DFT results

formula, symmetry, system, method, remark, result, observed
ordered RbIn0.5Ga0.5Se2, I-42m, -, PET-OMat-S (machine-learned potential), -, V/N 31.2 Å³/atom, -
ZnCdHfGeO6, R3, (0001)-plane biaxial strain: +1.5%, DFT-PBE, -, ε_⊥ (normal to the (0001) plane) -1.449 %, -
Ti4CoNi3Si4, Pm, -, MACE-MPA-0 (machine-learned potential), -, bulk modulus 168 GPa, -
SnSi2O6, C222, +1% uniaxial strain parallel to [010], PET-OMat-S (machine-learned potential), -, V/N 16.6 Å³/atom, -
ordered In0.5Ga0.5TlSe2, P2/m, (001)-plane biaxial strain: +1.5%, revPBE, -, calculated band gap 0.00 eV, -
HfSiO4 (hafnium orthosilicate), Cmmm, -, DFT (LDA), without LO-TO splitting, top zone-centre optical mode 871 1/cm, HfSiO4 (I41/amd): highest zone-centre phonon = 1018 cm⁻¹ (Raman spectroscopy)
AuAg, Pm, +1.5% [010]/[001] shear strain, DFT-PBE, -, DOS within ~0.2 eV of E_F 0.256 states/eV per atom, -
Mg2ZnO3, P-3m1, (0001)-plane biaxial strain: -1.6%, DFT-r2SCAN, -, E_strained − E_unstrained 6.566 meV/atom; mean in-plane stress (negative in compression) -6.730 GPa, -
RbYTe2, P6_3/mmc, -, DFT-PBE, -, lowest ω_opt(Γ) (< 0 if imaginary) 27.95 1/cm, -
ordered In0.5Ga0.5YN2, Pm, -, DFT (LDA), -, effective mass of electrons 0.13 m₀, -
ordered W0.25Mo0.75S1.5Se0.5, P3m1, (0001)-plane biaxial strain: +3%, PET-OMAD-S+D3(BJ) (machine-learned potential), -, V/N 17.7 Å³/atom, -
LaFe2GaSn2, P2_1/m, -, DFT-PBE, -, formation energy per atom -0.28 eV per atom, -
ordered In0.5Ga0.5Se0.75Te0.25, P3m1, -, PET-OMat-S+D3(BJ) (machine-learned potential), -, formation energy per atom -0.41 eV per atom, -
ordered AlSb0.75As0.25, Amm2, -, DFT-PBEsol, -, calculated band gap 0.46 eV, -
Zn3S2Se, Cm, -, DFT-r2SCAN, -, mean bond length between the Zn site and its 4 nearest neighbours 2.375 Å, -
Sb2Te3 (antimony tritelluride), -, nanosheet, DFT (LDA), -, calculated minimum vertical band gap 0.948 eV, -
AgGaTe2 (silver gallium ditelluride), C2/m, in the AuGaTe2 lattice, DFT-r2SCAN, -, DOS within ~0.2 eV of E_F 0.473 states/eV per atom; average Fermi velocity 6.566 10⁵ m/s, -
ordered WSe0.5Te1.5, P3m1, at p = 3 GPa, HSE06@PBE, -, calculated band gap 0.88 eV, -
ZrMo3S8, Pmm2, (010)-plane biaxial strain: -1.2%, PBE+D3(BJ), "doubtful: the average over energy may be far from the value at the Fermi level itself, and can even change the other way", DOS within ~0.4 eV of E_F 0.303 states/eV per atom, -
ZrTaNbVC4, R3m, (0001)-plane biaxial strain: +2%, PET-OMat-S (machine-learned potential), -, V/N 11.4 Å³/atom, -
tetragonal hafnium dioxide, -, at p = 3 GPa, DFT (LDA), -, calculated minimum vertical band gap 4.627 eV, HfO2 (phase not stated) at ambient pressure: smallest direct gap = 5.9 eV
SnSiSSe3, P3m1, -, PET-MAD-S 1.6+D3(BJ) (machine-learned potential), without LO-TO splitting, top zone-centre optical mode 471 1/cm, -
ordered InP0.4As0.4Sb0.2, Imm2, (001)-plane biaxial strain: -3%, DFT-PBE, -, E_strained − E_unstrained 12.54 meV/atom; mean in-plane stress (negative in compression) -2.335 GPa, -
Cs4PbSnSe6, Cm, -, DFT-PBE, -, shortest Cs–neighbor distance in the first coordination shell 3.629 Å; longest Cs bond length in the first coordination shell 4.498 Å, -